| formula | symmetry | case | functional | result | experiment |
|---|---|---|---|---|---|
| tetragonal ordered Cd0.5Zn0.5GeAs2 | I-4 | - | DFT-HSE06 | cell length a 5.834 Å; unit-cell parameter c 11.29 Å; density ρ 5.382 g/cm^3; mean nearest-neighbour distance 2.469 Å; shortest Cd–neighbor distance in the first coordination shell 2.622 Å; distance from Cd to its farthest first-shell neighbor 2.622 Å | - |
| RaMnTeO6 | P312 | at 2 GPa | DFT-PBEsol | cell length a 5.106 Å; unit-cell parameter c 5.869 Å; density ρ 6.322 g/cm^3; mean nearest-neighbour distance 1.993 Å; shortest Ra–neighbor distance in the first coordination shell 2.705 Å; distance from Ra to its farthest first-shell neighbor 2.705 Å | - |
| trigonal Cr3NbHf2N6 | P3m1 | at 5 gigapascals | DFT-PBEsol | cell length a 3.059 Å; unit-cell parameter c 14.27 Å; density ρ 9.908 g/cm^3; mean nearest-neighbour distance 2.103 Å; shortest Nb–neighbor distance in the first coordination shell 2.187 Å; distance from Nb to its farthest first-shell neighbor 2.195 Å | - |
| trigonal BaIrRhO6 | P312 | - | DFT-r2SCAN | cell length a 5.290 Å; unit-cell parameter c 5.555 Å; density ρ 6.519 g/cm^3; mean nearest-neighbour distance 2.028 Å | - |
| hexagonal ZrVS2Se2 | P-6m2 | - | rVV10 | cell length a 3.501 Å; unit-cell parameter c 12.41 Å; density ρ 4.591 g/cm^3; mean nearest-neighbour distance 2.580 Å | - |
| β-cobalt tetraborate | - | spin polarisation off | DFT-r2SCAN | cell length a 10.80 Å; b-axis length 6.345 Å; unit-cell parameter c 5.104 Å; density ρ 4.067 g/cm^3; mean nearest-neighbour distance 1.498 Å | CoB4O7 (Cmcm): a = 10.87 Å (single crystal, single-crystal diffraction, on the paper's own axes) |
| Al2GeTe | I-42d | at 4 GPa | DFT-r2SCAN | cell length a 5.853 Å; unit-cell parameter c 11.72 Å; density ρ 4.205 g/cm^3; mean nearest-neighbour distance 2.472 Å; average nearest-neighbor distance at the 4-coordinate Te site 2.686 Å | - |
| tetragonal Ba9Ge4O | I4/m | +0.5% strain applied along the [001] axis | DFT-HSE06 | cell length a 13.49 Å; unit-cell parameter c 5.610 Å; density ρ 5.021 g/cm^3; mean nearest-neighbour distance 3.066 Å; shortest O–neighbor distance in the first coordination shell 2.713 Å; distance from O to its farthest first-shell neighbor 2.805 Å | - |
| orthorhombic CoPt2Cu2Al | Fmm2 | at 3 gigapascals | DFT-PBEsol | cell length a 4.656 Å; b-axis length 7.703 Å; unit-cell parameter c 8.788 Å; density ρ 12.71 g/cm^3; mean nearest-neighbour distance 2.396 Å; shortest Pt–neighbor distance in the first coordination shell 2.545 Å | - |
| monoclinic hexaindium heptasulfide | P21/m | -0.8% strain applied along the [010] axis | DFT-r2SCAN | cell length a 9.185 Å; b-axis length 3.877 Å; unit-cell parameter c 17.43 Å; density ρ 4.995 g/cm^3; mean nearest-neighbour distance 2.607 Å; shortest In–neighbor distance in the first coordination shell 2.538 Å | In6S7 (P21/m): a = 9.088 Å (on the paper's own axes) |
| trigonal SrScAg2Ga2 | P-3m1 | +2.25% strain applied along the [0001] axis | DFT-r2SCAN | cell length a 4.532 Å; unit-cell parameter c 7.604 Å; density ρ 5.987 g/cm^3; mean nearest-neighbour distance 2.829 Å; shortest Sr–neighbor distance in the first coordination shell 3.528 Å; distance from Sr to its farthest first-shell neighbor 3.802 Å | - |
| trigonal CrMoCN | P3m1 | biaxial ε_∥ = -1%, (0001) plane | DFT-PBEsol | cell length a 2.754 Å; unit-cell parameter c 5.426 Å; density ρ 8.105 g/cm^3; mean nearest-neighbour distance 2.057 Å; shortest N–neighbor distance in the first coordination shell 2.036 Å; distance from N to its farthest first-shell neighbor 2.149 Å | - |
| tetragonal Ac2HfN2S2 | I4/mmm | +1.5% strain applied along the [001] axis | DFT-HSE06 | cell length a 4.288 Å; unit-cell parameter c 15.35 Å; density ρ 8.526 g/cm^3; mean nearest-neighbour distance 2.480 Å; shortest S–neighbor distance in the first coordination shell 2.647 Å; distance from S to its farthest first-shell neighbor 2.647 Å | - |
| RuAsSe | P21 | - | DFT-r2SCAN | cell length a 6.121 Å; b-axis length 6.090 Å; unit-cell parameter c 6.201 Å; density ρ 7.958 g/cm^3; mean nearest-neighbour distance 2.433 Å; conventional-cell β 113.0 deg | RuAsSe (arsenopyrite type, P21/c): density 8.11 g/cm³ (298 K, X-ray density) |
| trigonal Fe3Co4Pt3 | P3m1 | - | DFT-PBEsol | cell length a 2.631 Å; unit-cell parameter c 20.78 Å; density ρ 13.18 g/cm^3; mean nearest-neighbour distance 2.523 Å | - |
| monoclinic C9H9ClO3 | P21 | at 1 gigapascals | r2SCAN+D3(BJ) | cell length a 6.001 Å; b-axis length 6.725 Å; density ρ 1.638 g/cm^3; mean nearest-neighbour distance 1.160 Å; shortest H–neighbor distance in the first coordination shell 1.013 Å; distance from H to its farthest first-shell neighbor 1.091 Å | C9H9ClO3 (P21): a = 6.377, b = 6.972, c = 10.514 Å (122 K, on the paper's own axes) |
| AuAsSe | P21/m | at 6 GPa | DFT-r2SCAN | cell length a 3.877 Å; b-axis length 3.703 Å; unit-cell parameter c 8.066 Å; density ρ 10.07 g/cm^3; mean nearest-neighbour distance 2.549 Å; relative change in volume ΔV/V_0 -7.465 % | - |
| orthorhombic Al2NbVO8 | Pmma | biaxial ε_∥ = -1.2%, (001) plane | DFT-HSE06 | cell length a 5.735 Å; b-axis length 5.722 Å; unit-cell parameter c 8.347 Å; density ρ 3.951 g/cm^3; mean nearest-neighbour distance 1.741 Å; shortest O–neighbor distance in the first coordination shell 1.701 Å | - |
| orthorhombic selenium(IV) oxide | P212121 | - | HSE06+D3 | cell length a 4.328 Å; b-axis length 5.225 Å; unit-cell parameter c 8.029 Å; density ρ 4.059 g/cm^3; mean nearest-neighbour distance 1.669 Å; shortest O–neighbor distance in the first coordination shell 1.615 Å | SeO2 (selenolite, P42/mbc): density 4.16 g/cm³ (calculated from X-ray cell) |
| orthorhombic Ru2Ir3Co | Amm2 | -2% strain applied along the [100] axis | DFT-PBEsol | cell length a 4.173 Å; b-axis length 2.709 Å; unit-cell parameter c 13.96 Å; density ρ 17.63 g/cm^3; mean nearest-neighbour distance 2.584 Å; shortest Ir–neighbor distance in the first coordination shell 2.545 Å | - |
| tetragonal VMn2Si | P4/mmm | biaxial ε_∥ = +3%, (001) plane | DFT-PBEsol | cell length a 4.034 Å; unit-cell parameter c 2.803 Å; density ρ 6.875 g/cm^3; mean nearest-neighbour distance 2.456 Å; shortest Mn–neighbor distance in the first coordination shell 2.456 Å; distance from Mn to its farthest first-shell neighbor 2.456 Å | - |
| MnFeCoNi5 | P4/mmm | - | DFT-PBEsol | cell length a 3.482 Å; unit-cell parameter c 7.058 Å; density ρ 8.988 g/cm^3; mean nearest-neighbour distance 2.461 Å | - |
| cubic indium monotelluride | Fm-3m | -1.2% strain applied along the [111] axis | DFT-r2SCAN | cell length a 6.224 Å; density ρ 6.679 g/cm^3; mean nearest-neighbour distance 3.112 Å; shortest In–neighbor distance in the first coordination shell 3.112 Å; distance from In to its farthest first-shell neighbor 3.112 Å; mean transverse strain ε_trans 0.423 % | unstrained InTe (Fm-3m): a = 6.154 Å; unstrained InTe (I4/mcm): density 6.29 g/cm³ (298 K) |
| rhombohedral RbPrSe2 | R-3m | - | DFT-PBEsol | cell length a 4.307 Å; unit-cell parameter c 23.59 Å; density ρ 5.052 g/cm^3; mean nearest-neighbour distance 3.064 Å; shortest Rb–neighbor distance in the first coordination shell 3.427 Å; distance from Rb to its farthest first-shell neighbor 3.427 Å | a = 4.352, c = 23.655 Å (153 K, diffraction) |